Computed values

Compound	Symmetry	System	experiment	Theory	Remark	Result
Ba2 Fe1 O6 Ru1	Fm-3m, #225	-	-	PBEsol+SOC	-	near-Fermi-level density of states (DOS, window half-width ≈ 0.2 eV) 0.820 states/eV per atom; largest atomic spin magnetic moment 3.724 μB; largest single-atom μ_orb (magnitude) 0.045 μB
In1 Mn1 Pt6	P4/mmm, #123	-	-	DFT-PBEsol	-	near-Fermi-level density of states (DOS, window half-width ≈ 0.2 eV) 0.769 states/eV per atom; spin polarization ratio near the Fermi energy 15.00 %; largest atomic spin magnetic moment 3.624 μB; magnetocrystalline anisotropy energy (positive for an easy axis) -0.029 meV atom⁻¹; K_MCA (> 0 for an easy axis) -0.309 MJ/m³; orbital part of the moment on the most strongly magnetic element 0.034 μB
Ir3CuAl4	P2/m	-	-	rSCAN	-	near-Fermi-level density of states (DOS, window half-width ≈ 0.2 eV) 0.323 states/eV per atom
Cu2 Mg1 Sc3	P4/mmm, #123	-	-	DFT-PBEsol	-	near-Fermi-level density of states (DOS, window half-width ≈ 0.2 eV) 0.750 states/eV per atom
rhombohedral Bi	R-3m	-0.75% uniaxial strain along [11-20]	-	PBEsol+D3(BJ)	doubtful: the k-mesh, or the interpolation on it, may be too coarse	near-Fermi-level density of states (DOS, window half-width ≈ 0.2 eV) 0.111 states/eV per atom
Al1 Ni2 Pt1 Sc4	R-3m, #166	-	-	DFT-PBEsol	-	near-Fermi-level density of states (DOS, window half-width ≈ 0.2 eV) 0.697 states/eV per atom; Hill shear modulus 39.17 GPa; aggregate Young's modulus Y (VRH) 105.3 GPa; second-order elastic constant C11 172.1 GPa; second-order elastic constant C12 93.71 GPa; second-order elastic constant C13 79.04 GPa
Ag4 Ba2 In1 Pb3	P-4m2, #115	-	-	vdW-DF-cx	-	near-Fermi-level density of states (DOS, window half-width ≈ 0.2 eV) 0.519 states/eV per atom
BaAs3	C2/m	+1% uniaxial strain along [001]	-	r2SCAN-L	-	near-Fermi-level density of states (DOS, window half-width ≈ 0.2 eV) 0.063 states/eV per atom
Pd1 Ta3	Cmmm, #65	pressurized to 8 GPa	-	rev-vdW-DF2	-	near-Fermi-level density of states (DOS, window half-width ≈ 0.2 eV) 0.915 states/eV per atom; Fermi-surface average of v_F 4.168 10⁵ m/s
Pb1 Si1 Y2	Amm2, #38	-	-	DFT-PBEsol	-	near-Fermi-level density of states (DOS, window half-width ≈ 0.2 eV) 0.518 states/eV per atom; Fermi-surface average of v_F 4.514 10⁵ m/s; Hill shear modulus 45.80 GPa; aggregate Young's modulus Y (VRH) 114.8 GPa; ν_H 0.253; isotropic aggregate V_P 4.449 km/s
L12 Fe3Pt	-	ε_biax = +0.5% in the (111) plane	unstrained Fe3Pt (Cu3Au type, Pm-3m): ordered moment = 2.7 μB (for Fe, 4.2 K, atomically ordered)	DFT-r2SCAN	-	near-Fermi-level density of states (DOS, window half-width ≈ 0.2 eV) 0.799 states/eV per atom; Fermi-surface average of v_F 3.355 10⁵ m/s; spin polarization ratio near the Fermi energy -72.46 %; largest atomic spin magnetic moment 3.035 μB; average in-plane stress (tensile positive) -3.347 GPa
Ag1 Cu4 Pt2 Ru1	R-3m, #166	-	-	DFT-r2SCAN	-	near-Fermi-level density of states (DOS, window half-width ≈ 0.2 eV) 0.502 states/eV per atom; spin polarization ratio near the Fermi energy -57.83 %; largest atomic spin magnetic moment 1.768 μB
Cr4 Ga1 Mo1	F-43m, #216	-	-	DFT-PBEsol	-	near-Fermi-level density of states (DOS, window half-width ≈ 0.2 eV) 0.660 states/eV per atom; Hill shear modulus 101.7 GPa; aggregate Young's modulus Y (VRH) 267.7 GPa; second-order elastic constant C11 365.8 GPa; second-order elastic constant C12 181.6 GPa; second-order elastic constant C44 108.7 GPa
carbon diselenide	P-3m1, #164	-	-	BEEF-vdW	-	near-Fermi-level density of states (DOS, window half-width ≈ 0.2 eV) 0.634 states/eV per atom; Fermi-surface average of v_F 5.703 10⁵ m/s; relative energy vs. the Cmce polymorph 867.2 meV atom⁻¹
Cu3 La2 Sn4 Zn1	P-4m2, #115	ε_biax = -0.75% in the (001) plane	-	mBEEF	-	near-Fermi-level density of states (DOS, window half-width ≈ 0.2 eV) 0.324 states/eV per atom
As1 Au1 C2 Ta4	P-6m2, #187	ε_biax = +0.8% in the (0001) plane	-	r2SCAN+rVV10	doubtful: the average over energy may be far from the value at the Fermi level itself, and can even change the other way	near-Fermi-level density of states (DOS, window half-width ≈ 0.2 eV) 0.300 states/eV per atom
Cu2Ag6In	Immm	-	-	DFT-PBEsol	-	near-Fermi-level density of states (DOS, window half-width ≈ 0.2 eV) 0.304 states/eV per atom; Hill shear modulus 29.82 GPa; aggregate Young's modulus Y (VRH) 82.56 GPa; ν_H 0.384; isotropic aggregate V_P 3.937 km/s; S-wave velocity of the polycrystalline material 1.707 km/s
Mn2 Pd5 Sb1	I4/mmm, #139	-	-	DFT-PBEsol	not the ground state	near-Fermi-level density of states (DOS, window half-width ≈ 0.2 eV) 0.514 states/eV per atom; spin polarization ratio near the Fermi energy -0.25 %; Hill shear modulus 53.91 GPa; aggregate Young's modulus Y (VRH) 145.8 GPa; second-order elastic constant C11 217.9 GPa; second-order elastic constant C12 132.4 GPa
FeCoPtNi	Pmmm	-	-	WC	-	near-Fermi-level density of states (DOS, window half-width ≈ 0.2 eV) 0.750 states/eV per atom; Fermi-surface average of v_F 3.609 10⁵ m/s; spin polarization ratio near the Fermi energy -34.88 %; largest atomic spin magnetic moment 2.869 μB
Al5 Cr2 V2	Immm, #71	ε_biax = -1% in the (001) plane	-	optPBE-vdW	-	near-Fermi-level density of states (DOS, window half-width ≈ 0.2 eV) 0.749 states/eV per atom; spin polarization ratio near the Fermi energy -1.37 %; largest atomic spin magnetic moment 1.005 μB
Ni1 V4	Fmmm, #69	-	-	DFT (LDA)	-	near-Fermi-level density of states (DOS, window half-width ≈ 0.2 eV) 1.394 states/eV per atom
Cu1 Ga1 Se1 Te1	R3m, #160	-	-	HSE06+D3(BJ)	-	near-Fermi-level density of states (DOS, window half-width ≈ 0.2 eV) 0.397 states/eV per atom
AlB2-type chromium diboride	P6/mmm, #191	-	ordered moment = 0.5 μB (hexagonal C32 (AlB2-type), single crystal, for Cr, neutron scattering)	SCAN	-	near-Fermi-level density of states (DOS, window half-width ≈ 0.2 eV) 0.373 states/eV per atom; Fermi-surface average of v_F 3.478 10⁵ m/s; spin polarization ratio near the Fermi energy 65.66 %; largest atomic spin magnetic moment 2.189 μB
Mn1 Nb4	I4/m, #87	-	-	DFT-r2SCAN	-	near-Fermi-level density of states (DOS, window half-width ≈ 0.2 eV) 0.868 states/eV per atom
Ca2Pt2Al	Immm	-	-	r2SCAN+rVV10	-	near-Fermi-level density of states (DOS, window half-width ≈ 0.2 eV) 0.380 states/eV per atom
Ir1 Mn1 Rh1 V1	Pmmm, #47	ε_biax = +1.5% in the (001) plane	-	DFT-PBEsol	doubtful	near-Fermi-level density of states (DOS, window half-width ≈ 0.2 eV) 0.870 states/eV per atom; Fermi-surface average of v_F 4.068 10⁵ m/s; spin polarization ratio near the Fermi energy -30.25 %; largest atomic spin magnetic moment 2.191 μB; magnetocrystalline anisotropy energy (positive for an easy axis) -0.266 meV atom⁻¹; K_MCA (> 0 for an easy axis) -3.245 MJ/m³
Ag4 Au1 Er1	F-43m, #216	-	-	PBEsol+SOC	not the ground state	near-Fermi-level density of states (DOS, window half-width ≈ 0.2 eV) 1.597 states/eV per atom; largest atomic spin magnetic moment 2.300 μB; largest single-atom μ_orb (magnitude) 3.411 μB
Pt2 S3 Se3 V1	Cm, #8	same cell size and shape as SnPt2S3Se3	-	rev-vdW-DF2	-	near-Fermi-level density of states (DOS, window half-width ≈ 0.2 eV) 0.549 states/eV per atom; spin polarization ratio near the Fermi energy 75.57 %; largest atomic spin magnetic moment 1.341 μB
PbSiC2	Pmm2	at 1.5 GPa	-	DFT (LDA)	-	near-Fermi-level density of states (DOS, window half-width ≈ 0.2 eV) 0.327 states/eV per atom
Pr2O2Te	P-3m1	-	-	MS-B86bl	-	near-Fermi-level density of states (DOS, window half-width ≈ 0.2 eV) 1.912 states/eV per atom; spin polarization ratio near the Fermi energy 96.79 %; largest atomic spin magnetic moment 1.921 μB
Co1 Fe7	I4/mmm, #139	-	-	DFT-PBEsol	-	near-Fermi-level density of states (DOS, window half-width ≈ 0.2 eV) 0.867 states/eV per atom; spin polarization ratio near the Fermi energy 33.79 %; Hill shear modulus 100.1 GPa; aggregate Young's modulus Y (VRH) 258.4 GPa; second-order elastic constant C11 352.4 GPa; second-order elastic constant C12 110.2 GPa
Au3 Ta1	P-6m2, #187	-	-	DFT (LDA)	-	near-Fermi-level density of states (DOS, window half-width ≈ 0.2 eV) 0.447 states/eV per atom; Fermi-surface average of v_F 6.204 10⁵ m/s